DFT results

| Compound | Symmetry | Case | Method | Mean atomic volume [Å^3/atom] | observed |
|---|---|---|---|---|---|
| SiC | P-6m2, No. 187 | -3% uniaxial strain along [0001] | LDA | 12.7 | unstrained SiC (24-layer polytype, R3m): volume = 10.37 Å³/atom (diffraction) |